Simulation summary

Within HSE06+D3, B2 NiAl (Pm-3m) is found to have an elastic constant C33 of 264 GPa, an elastic constant C44 of 140 GPa and an elastic constant C66 of 140 GPa. As measured, it has a C44 of 112 GPa (B2, single crystal, 298 K). cubic BaF2 (Fm-3m) was studied in vdW-DF2, where its elastic constant C33 equals 85.6 GPa, its elastic constant C44 equals 22.7 GPa and its elastic constant C66 equals 22.7 GPa. In the lab, it shows a C44 of 25.35 GPa (fluorite, single crystal, 300 K, ultrasonic). Within LDA, CsCl-type TmCd (Pm-3m) is found to have an elastic constant C33 of 95.8 GPa, an elastic constant C44 of 51.1 GPa and an elastic constant C66 of 51.1 GPa. K2Cd(CN)4 (Fd-3m) was studied in r2SCAN, where its elastic constant C33 equals 22.1 GPa, its elastic constant C44 equals 2.8 GPa and its elastic constant C66 equals 2.8 GPa. Within vdW-DF3-opt2, B1 cesium fluoride is found to have an elastic constant C33 of 55.0 GPa, an elastic constant C44 of 6.9 GPa and an elastic constant C66 of 6.9 GPa. In experiments on CsF (Fm-3m), the C44 is 7.03 GPa (NaCl structure). γ-cuprous iodide was studied in PBEsol, where its elastic constant C33 equals 62.3 GPa, its elastic constant C44 equals 24.1 GPa and its elastic constant C66 equals 24.1 GPa. Experimentally, it has a C44 of 18.2 GPa (sphalerite). α-BiB3O6 (C2) was studied in LDA, where its elastic constant C33 equals 132 GPa, its elastic constant C44 equals 14.1 GPa and its elastic constant C66 equals 75.1 GPa. Ni3P (I-4) was studied in BEEF-vdW, where its elastic constant C33 equals 260 GPa, its elastic constant C44 equals 59.7 GPa and its elastic constant C66 equals 72.2 GPa. Within SCAN, Ti2InC (P63/mmc) is found to have an elastic constant C33 of 270 GPa, an elastic constant C44 of 94.7 GPa and an elastic constant C66 of 118 GPa. Within SCAN, HfGeO4 (I41/a) is found to have an elastic constant C33 of 352 GPa, an elastic constant C44 of 85.0 GPa and an elastic constant C66 of 114 GPa. wolframite-type indium niobate was studied in B3LYP, where its elastic constant C33 equals 294 GPa, its elastic constant C44 equals 72.2 GPa and its elastic constant C66 equals 48.8 GPa. Within vdW-DF-cx, post-perovskite calcium iridate is found to have an elastic constant C33 of 350 GPa, an elastic constant C44 of 66.7 GPa and an elastic constant C66 of 75.4 GPa. wurtzite zinc(II) sulfide was studied in vdW-DF3-opt2, where its elastic constant C33 equals 142 GPa, its elastic constant C44 equals 27.1 GPa and its elastic constant C66 equals 31.8 GPa. In the lab, ZnS (P63mc) shows a C33 of 140.8 GPa, a C44 of 29 GPa (single crystal, ultrasonic) and a C66 of 32.4 GPa. Within BEEF-vdW, L12 Cu3Au (Pm-3m) is found to have an elastic constant C33 of 152 GPa, an elastic constant C44 of 58.8 GPa and an elastic constant C66 of 58.8 GPa. Experimentally, it has a C44 of 66.3 GPa (single crystal). langbeinite thallium cadmium sulfate was studied in r2SCAN+D3 (remark: D3 may have made this false), where its elastic constant C33 equals 66.2 GPa, its elastic constant C44 equals 21.1 GPa and its elastic constant C66 equals 21.1 GPa. Experimentally, Tl2Cd2(SO4)3 (P213) has a C44 of 19.5 GPa (I (cubic), single crystal, Brillouin scattering). Within MS2, D03 triiron aluminide is found to have an elastic constant C33 of 258 GPa, an elastic constant C44 of 178 GPa and an elastic constant C66 of 178 GPa. Measurements on it find a C44 of 124.8 GPa (DO3).